Calculated properties

Compound & Symmetry & Case & Theory & Remark & Result & measured \\
\hline
rhombohedral CdCl₆Ti & R3̄ & - & PBEsol & - & transverse speed of sound in a polycrystal 2.205 km/s; elastic Debye temperature 256.4 K & - \\
MnCo2Ge & Fm-3m & +0.8% biaxial strain in the (001) plane & r²SCAN & - & calculated band gap 0.00 eV & unstrained MnCo2Ge (L21 Heusler, Fm-3m): band gap = 0 eV (metallic, no gap) \\
hexagonal CHfMn & P6̄2m & - & PET-OMat-S (machine-learned potential) & - & volume 11.2 Å³/atom & - \\
rhombohedral AlLaS₃ & R3̄c & - & PBEsol & - & mean electron mass 0.75 m_e & - \\
BiN2F5 & Immm & on the lattice of SbN2F5 & GW (G0W0@HSE06) & - & calculated band gap 7.32 eV & - \\
hexagonal Ni₅Pd & P6̄2m & - & SevenNet-0 (machine-learned potential) & - & volume 11.6 Å³/atom & - \\
orthorhombic As₂CoK₂ & Cmcm & - & PBE & - & lattice constant a 6.701 Å; lattice constant b 14.80 Å; lattice constant c 5.528 Å & - \\
monoclinic CrCuS₃Sr & P2₁/m & ↑↑↓↓ spin order & PBEsol & - & net moment 0.00 μB/atom & - \\
Cd3Hg4STe6 & R3m & - & r²SCAN & - & energy of formation -0.35 eV/atom & - \\
orthorhombic Al₂CaPt & Cmcm & - & PET-OMat-S (machine-learned potential) & - & energy of formation -0.86 eV/atom & - \\
orthorhombic Ge₃NiPt₅ & Amm2 & - & PBEsol & - & density of states within about 0.2 eV of the Fermi level 0.269 states/eV per atom & - \\
trigonal Hf₂Pt₂S₃Se₅ & P3m1 & at p = 2 GPa & r²SCAN+D3(BJ) & - & change in volume -4.969 % & - \\
tetragonal Au₄CoRu₄ & I4/mmm & -3.6% isotropic strain within the (100) plane & PBEsol & - & lattice constant c 3.669 Å; density 15.98 g/cm³; mean distance to the nearest neighbour 2.604 Å; shortest distance from Co to its first shell of neighbours 2.687 Å; longest distance from Co to its first shell of neighbours 3.125 Å; strain normal to the (100) plane 5.415 % & - \\
2H-CSi & P6₃mc & wurtzite-type initial configuration & non-SCC DFTB (tight binding) & - & energy relative to the P63mc structure 10.78 meV/atom & - \\
Sc5Al3 & P4/mmm & - & PBEsol & - & volume 20.2 Å³/atom & - \\
tetragonal C₄MoV₃ & P4/mmm & with the lattice vectors of V₃CrC₄ & MACE-MPA-0 (machine-learned potential) & - & elastic constant C44 162.8 GPa; Poisson's ratio (Hill average) 0.285; longitudinal speed of sound in a polycrystal 10.29 km/s; transverse speed of sound in a polycrystal 5.647 km/s; elastic Debye temperature 908.8 K & - \\
TiNi4Al5 & P4/mmm & +2% biaxial strain in the (001) plane & HSE12 & - & calculated band gap 0.00 eV & - \\
monoclinic AgCdInMgS₄ & Cm & - & MS0 & - & onset of strong absorption (10 per μm) 3.287 eV; reflectance at 589 nm 17.69 %; refractive index at 589 nm 2.438; extinction coefficient at 589 nm 0.170; refractive index at 193 nm 2.209; extinction coefficient at 193 nm 1.270 & - \\
monoclinic Hf₃O₅ & C2/c & - & HSE06 & doubtful & calculated smallest direct gap 0.344 eV & - \\
trigonal NbPt₃S₈ & P3̄m1 & +2.4% isotropic strain within the (0001) plane & LDA & - & calculated band gap 0.00 eV & - \\
orthorhombic Fe₃Ni₆PdPt₂ & Pmm2 & - & r²SCAN-L & doubtful: it includes the strain energy of another functional's geometry & energy of formation -0.11 eV/atom & - \\
ZnRuPd6 & P4/mmm & - & r²SCAN & doubtful: the run may have ended in a false, metastable or unconverged electronic or spin state & density 11.45 g/cm³; mean distance to the nearest neighbour 2.731 Å; lattice constant a 3.874 Å; lattice constant c 7.780 Å; mean distance from the Ru site to its 12 nearest neighbours 2.732 Å & - \\
cubic Ba₄N₂S & Fd3̄m & - & r²SCAN & - & mean electron mass 0.44 m_e & - \\
MgCo2BiO6 & R3 & -3% biaxial strain in the (0001) plane, other dimensions held & PBEsol+DMFT & - & calculated band gap 0.00 eV & - \\